Computed values

When MgLaIrGe₂ (space group F222, #22) (F222 order) is calculated with HSE06, the calculated band gap is 0.00 eV. When BaTiV₂O₈ (space group P3̄m1, #164) is calculated with r2SCAN, the shear modulus (Hill average) is 35.61 GPa, the Young's modulus (Hill average) is 92.80 GPa, the elastic constant C11 is 156.2 GPa, the elastic constant C12 is 83.08 GPa and the elastic constant C13 is 40.28 GPa. We ran LDA on ordered Cd₀.₇₅Hg₀.₂₅S₀.₇₅Se₀.₂₅ (space group P4/mmm, #123) and found that its volume is 20.0 Å³ per atom. We ran vdW-DF on CuCoS₂ (space group P6₃/mmc, #194) and found that its calculated smallest direct gap is 0.723 eV. We ran vdW-DF-C09 on Pd9AgBi2 (space group P4/mmm) and found that its density of states within about 0.4 eV of the Fermi level is 0.657 states/eV per atom. When FeCo₂Al₃ (space group I4/mmm, #139) is calculated with HSE06, the calculated band gap is 0.00 eV. We ran r2SCAN on TiO2 (space group P6222) (started as P3221) and found that its volume is 19.8 Å³ per atom. In the lab, TiO2 (P42/mnm) shows a volume of 10.38 Å³/atom (diffraction). We ran HISS on MnRu₂As (space group P4/mmm, #123) (spins up-up-down) and found that its calculated band gap is 0.00 eV.